DFT results

1. monoclinic ZrV₂SnSe₈ in C2, No. 5: r2SCAN+D3(BJ) lattice constant a 12.10 Å, lattice constant b 7.389 Å, lattice constant c 6.243 Å, density 5.613 g/cm³, mean distance to the nearest neighbour 2.543 Å, β of the conventional cell 90.13 °
2. tetragonal ZrAuGa₂ in P4/mmm, No. 123: DFT (r2SCAN) lattice constant a 4.192 Å, lattice constant c 3.975 Å
3. orthorhombic Mg₂SiO₄ in Cmc2₁, No. 36, palladium atom occupying a magnesium lattice site (4-fold site), 1 in 12: hybrid DFT (HSE06) lattice constant a 2.760 Å, lattice constant b 9.392 Å, lattice constant c 9.494 Å, mean distance from the doped site to its 4 nearest neighbours 2.012 Å, change in volume per atom 1.681 %
4. tetragonal U₂RhC₂ in I4/mmm, No. 139, silicon atom occupying a carbon lattice site, 1 in 10: DFT (PBEsol) lattice constant a 3.462 Å, lattice constant c 12.41 Å, mean distance from the doped site to its 6 nearest neighbours 2.590 Å, change in volume per atom 3.255 %
5. tetragonal HfTa₄Si₃ in I4/mcm, No. 140: DFT (r2SCAN) lattice constant a 10.08 Å, lattice constant c 5.077 Å, density 12.71 g/cm³, mean distance to the nearest neighbour 2.614 Å, shortest distance between two atoms 2.539 Å
6. tetragonal Sc₂Pt₉Ni in P4/mmm, No. 123: DFT (PBEsol) lattice constant a 3.908 Å, lattice constant c 11.76 Å
7. Sc5Ga3N8 in P2/m, In substituting for Ga (site 2 of 2), 1 in 6: DFT (r2SCAN) lattice constant a 5.401 Å, lattice constant b 6.282 Å, lattice constant c 5.458 Å, mean distance from the doped site to its 6 nearest neighbours 2.260 Å, change in volume per atom 2.042 %
8. orthorhombic Fe₃Co₄NiB₄ in Amm2, No. 38, platinum atom occupying an iron lattice site (next to 4 B, 6 Co, 4 Fe and 1 Ni), 1 in 9: DFT (PBEsol) lattice constant a 7.019 Å, lattice constant b 4.201 Å, lattice constant c 7.048 Å, mean distance from the doped site to its 15 nearest neighbours 2.514 Å, change in volume per atom 2.072 %
9. AgAlS2 in P3m1, Pb substituting for Ag, 1 in 9: DFT (r2SCAN) lattice constant a 3.526 Å, lattice constant c 6.995 Å, mean distance from the doped site to its 4 nearest neighbours 2.940 Å, change in volume per atom 2.640 %
10. tetragonal Ti₄ZnGe₇ in I-4m2, No. 119, silicon atom occupying a germanium lattice site (site 3 of 5), 7.14% Si: DFT (r2SCAN) lattice constant a 3.648 Å, lattice constant c 28.44 Å, mean distance from the doped site to its 8 nearest neighbours 2.650 Å, change in volume per atom -0.707 %
11. orthorhombic YScInN₃ in Pmmn, No. 59: hybrid DFT (HSE06) lattice constant a 3.305 Å, lattice constant b 4.715 Å, lattice constant c 9.845 Å, density 6.293 g/cm³, mean distance to the nearest neighbour 2.299 Å, shortest distance between two atoms 2.227 Å
12. WCo4Al in P-3m1, Fe substituting for Co (site 2 of 3), 1 in 24: DFT (PBEsol) lattice constant a 4.620 Å, lattice constant c 7.467 Å, mean distance from the doped site to its 6 nearest neighbours 2.292 Å, change in volume per atom -0.004 %
13. D022 Pd₃In, copper atom occupying a palladium lattice site (site 1 of 2), 1 in 24: DFT (r2SCAN) lattice constant a 4.130 Å, lattice constant c 7.458 Å, mean distance from the doped site to its 12 nearest neighbours 2.795 Å, change in volume per atom -0.546 %
14. tetragonal LaCu₂Zn₂ in I4/mmm, No. 139, manganese atom occupying a copper lattice site, 1 in 10: DFT (r2SCAN) lattice constant a 4.193 Å, lattice constant c 10.42 Å, mean distance from the doped site to its 5 nearest neighbours 2.583 Å, change in volume per atom 1.225 %
15. orthorhombic Ag₃TaSe₂Te₂ in Cmm2, No. 35: DFT (r2SCAN) lattice constant a 8.690 Å, lattice constant b 9.233 Å, lattice constant c 6.324 Å
16. cubic ZnO in Pm-3n, No. 223, fluorine atom occupying an oxygen lattice site, 1 in 12: DFT (r2SCAN) lattice constant a 5.631 Å, mean distance from the doped site to its 4 nearest neighbours 2.178 Å, change in volume per atom 2.009 %
17. monoclinic Sb₂AsS₂ in C2/m, No. 12, tin atom occupying an arsenic lattice site, 1 in 6: r2SCAN+D3(BJ) lattice constant a 10.95 Å, lattice constant b 3.985 Å, lattice constant c 12.38 Å, mean distance from the doped site to its 3 nearest neighbours 2.782 Å, change in volume per atom 1.214 %
18. HfPt2S3Se3 in P3m1, Bi substituting for Se (site 2 of 3), 1 in 12: r2SCAN+D3(BJ) lattice constant a 3.632 Å, lattice constant c 16.66 Å, mean distance from the doped site to its 3 nearest neighbours 3.021 Å, change in volume per atom 0.767 %
19. tetragonal ZrTiAg in P4/nmm, No. 129: DFT (PBEsol) lattice constant a 3.458 Å, lattice constant c 9.275 Å, density 7.396 g/cm³, mean distance to the nearest neighbour 2.829 Å, mean distance from Ag to its 14 nearest neighbours 3.089 Å
20. SrMgZn₂Ge₂, (11-20)-oriented slab, about 9 Å thick (on the ordered crystal's own axes): DFT (PBEsol) lattice constant a 7.422 Å, lattice constant b 7.612 Å, mean distance to the nearest neighbour 2.656 Å, height between the outermost atoms 6.690 Å
21. monoclinic Sc₂Ir₃Rh₃B₄ in P2/m, No. 10, platinum atom occupying a rhodium lattice site (site 1 of 3), 1 in 6: DFT (r2SCAN) lattice constant a 5.336 Å, lattice constant b 3.087 Å, lattice constant c 9.320 Å, mean distance from the doped site to its 4 nearest neighbours 2.213 Å, change in volume per atom 0.663 %
22. alpha-BiB₃O₆: DFT (PBEsol) lattice constant a 7.020 Å, lattice constant b 5.210 Å, lattice constant c 6.565 Å, density 4.835 g/cm³, mean distance to the nearest neighbour 1.452 Å, β of the conventional cell 105.2 °; vs observed: a = 7.12, b = 4.995, c = 6.508 Å (four-circle X-ray diffraction, on the paper's own axes), density = 4.9 g/cm³
23. hexagonal Ba₅Al₆ in P-6m2, No. 187, rubidium atom occupying a barium lattice site (5-fold site), 1 in 15: DFT (r2SCAN) lattice constant a 6.136 Å, lattice constant c 11.22 Å, mean distance from the doped site to its 5 nearest neighbours 3.879 Å, change in volume per atom 1.595 %
24. hexagonal Co₃N, oxygen atom occupying a nitrogen lattice site, 1 in 6: DFT (PBEsol) lattice constant a 4.487 Å, lattice constant c 4.272 Å, mean distance from the doped site to its 6 nearest neighbours 1.903 Å, change in volume per atom 0.936 %